Benchmark for hexagonal TmMnO3 (P63cm)

Lattice constant a: calculated: PBE+U 6.128 Å | expt.: 6.089 Å (polycrystal, X-ray diffraction); 6.092 Å (hexagonal); 6.062 Å (hexagonal); 6.084 Å (hexagonal, powder, XRD Rietveld refinement)
Lattice constant c: calculated: PBE+U 11.47 Å | expt.: 11.37 Å (hexagonal); 11.4 Å (hexagonal, LuMnO3 type, 298 K, cooled from 1100 °C, X-ray diffraction)